Simulation summary

## V2WP3 [P-62c]
rev-vdW-DF2 results
electronic density of states near the Fermi level (within about 0.4 eV): 0.460 states/eV per atom

## LuPO4 [P6222]
mBJ results
calculated band gap: 8.60 eV
lab value: LuPO4 (I41/amd): optical gap 8.6 eV (host exciton creation energy)

## strontiofluorite (SrF2)
RPBE results
compression modulus: 56 GPa
lab value: bulk modulus 71.3 GPa (fluorite, 295 K, adiabatic, ultrasonic pulse)

## tungsten rhenium oxide WReO6 [P4/mmm]
PBE results
remark: doubtful: it includes the strain energy of another functional's geometry
E_form: -1.89 eV per atom

## Pb2ZnS2Se [I-4m2]
MS2 results
remark: doubtful: it includes the strain energy of another functional's geometry
E_form: -0.36 eV per atom

## Ta2NbCN2 [Cm], Cm chemical order, 56% hetero-pairs
PBE results
electronic density of states near the Fermi level (within about 0.4 eV): 0.235 states/eV per atom
ΔE vs. Pm order: -1.687 meV/atom

## Ga3P2As [Cm], Cm order
PBEsol results
calculated band gap: 1.23 eV

## Ga3SbN4 [Cm]
PBEsol results
remark: doubtful: the gap is so narrow that the bands may be inverted
me*: 0.35 m_e

## Cd4S2SeTe [Cm], -3% biaxial strain in (001), no Poisson relaxation
r²SCAN results
mean nearest-neighbour (NN) spacing: 2.555 angstrom
minimum first-shell distance around Se: 2.600 angstrom
distance from selenium to the furthest atom in its first coordination sphere: 2.631 angstrom

## Cu12Sn3Sb [Pmm2], -0.75% biaxial strain in the (001) plane
r²SCAN results
a-axis length: 5.412 angstrom
lattice parameter b: 8.455 angstrom
cell parameter along the c axis: 4.934 angstrom
ρ: 9.122 g/cm3
mean nearest-neighbour (NN) spacing: 2.606 angstrom
minimum first-shell distance around Cu: 2.569 angstrom

## Sn3Ge8Si3 [Cm], uniaxial strain ε = +1.5% along [001]
PBE results
volume per atom: 25.6 Å³ per atom

## cobalt nickel silicide CoNi4Si10 [I4/m], -1% biaxial strain parallel to (001)
GFN1-xTB (tight binding) results
volume per atom: 14.9 Å³ per atom

## niobium molybdenum nitride NbMoN2 [P-6m2]
PBEsol results
compression modulus: 357 GPa

## Mg2Zn2SSe3 [P3m1], -0.5% biaxial strain parallel to (0001)
PET-MAD-S 1.6 (machine-learned potential) results
volume per atom: 23.5 Å³ per atom

## tantalum vanadium oxide TaVO5 [Pm], at 15 GPa
PBE results
mh* (harmonic average over directions): 1.795 m_e

## molybdenum oxide MoO3, 2D form, under an in-plane biaxial strain of +0.75%
PBE results
ionization potential (IP): 8.53 eV

## tantalum niobium sulfide TaNb2S6, 2D form
PBE results
mean nearest-neighbour (NN) spacing: 2.458 angstrom
thickness between the outermost atoms: 3.195 angstrom
a-axis length: 3.381 angstrom
lattice parameter b: 17.61 angstrom
average of the 3 shortest interatomic distances from the S site: 2.486 angstrom

## iron cobalt sulfide FeCo3S8 [R-3], +2% biaxial strain parallel to (0001)
PW91 results
net spin moment: 0.25 Bohr magnetons per atom

## rubidium potassium cobalt oxide Rb5KCo2O5 [Cm]
r²SCAN results
largest single-site spin moment (m_max): 2.470 Bohr magnetons

## SnGe4Si7 [Cm], uniaxial strain ε = +2.25% along [010]
LDA results
mh* (harmonic average over directions): 0.151 m_e

## titanium chromium nitride Ti4CrN3 [P6_3/mmc]
PET-OMat-S (machine-learned potential) results
remark: without LO-TO splitting
top zone-centre optical mode: 577 cm-1

## Heusler Co2MnGa [Fm-3m]
PBE results
electronic density of states near the Fermi level (within about 0.2 eV): 0.533 states/eV per atom
Fermi velocity averaged over the Fermi surface: 1.967 10⁵ m/s
spin polarisation near the Fermi level: 76.10 %
largest single-site spin moment (m_max): 2.599 Bohr magnetons
lab value: ordered moment 3 μB (L21, for Mn)

## TaSiC2 [P3m1], +0.5% biaxial strain parallel to (10-10)
PBE results
volume per atom: 12.5 Å³ per atom

## VBC [P-6m2], +2.4% biaxial strain in (11-20), no Poisson relaxation
LDA results
calculated band gap: 0.00 eV